[r²SCAN+rVV10] Bi3Se4 (R-3m), (0001) surface: WF = 4.7 eV
[DFT-r2SCAN] GeSiO4 (I-4) (remark: with most of the surface rearranged): elongation of the Wulff polyhedron = 1.34, flatness of the Wulff polyhedron = 1, weighted surface energy of the Wulff shape = 1.347 J/m^2, formation energy of a 5 nm nanoparticle = -2.201 eV per atom
[DFT-r2SCAN] manganese cobalt silicide MnCo₃Si₄ (R3, rhombohedral), (101̄1) slab: r2SCAN Ead(H₂O) = -0.73 eV, r2SCAN Ead(NH₃) = -1.17 eV, H₂O adsorption energy minus NH₃ adsorption energy with the r2SCAN meta-GGA functional = 0.445 eV
[DFT-r2SCAN] ordered CuIn₀.₅Ga₀.₅Te₂ (I4̄, tetragonal): density = 5.92 g/cm3, decomposition energy (negative if stable) = 4 meV atom⁻¹, cohesive energy per atom = 3.11 eV per atom
[the study of a defect (r²SCAN, against HSE06's band edges)] Sr4HfO6 (R-3c), interstitial Se: defect formation energy E_f (EF at midgap, most favorable chemical potentials) = 2.94 eV, energy to form the interstitial from its elemental reservoir at a mid-gap Fermi level = 2.30 eV
[DFT-r2SCAN] In12V3WO28 (Imm2): volume per atom = 12 Å^3/atom
[r²SCAN+rVV10] lanthanum aluminum oxide La₄Al₃O₁₀ (I4/mmm, tetragonal): volume per atom = 12 Å^3/atom
[DFT-r2SCAN] AgMoO₂(AsO₄) (P2₁2₁2₁, orthorhombic): density = 5.05 g/cm3, decomposition energy (negative if stable) = 0 meV atom⁻¹, cohesive energy per atom = 4.62 eV per atom
[HSE06+D3] Cu₂CdGeTe₃S (Cm, monoclinic): theoretical minimum direct band gap = 0.99 eV, theoretical band-gap energy (incl. SOC) = 0.78 eV, density = 6.01 g/cm3, decomposition energy (negative if stable) = 19 meV atom⁻¹
[DFT-r2SCAN] barium yttrium tungsten oxide Ba₇YW₈O₃₂ (C2, monoclinic), (021) slab: surface energy per unit area = 0.5 J/m^2
[DFT-HSE06] orthoferrite TmFeO₃: volume per atom = 11 Å^3/atom; vs experimental value: volume 11.10 Å³/atom (diffraction)
[HSE06, as a correction to r²SCAN+rVV10] Tl2PbMo2O8 (R-3m), (11-20) surface, against: GaAs (remark: the crystal distorts in a learned potential): IP (HSE06) = 7.10 eV, electron affinity (EA) from the HSE06 hybrid functional = 2.93 eV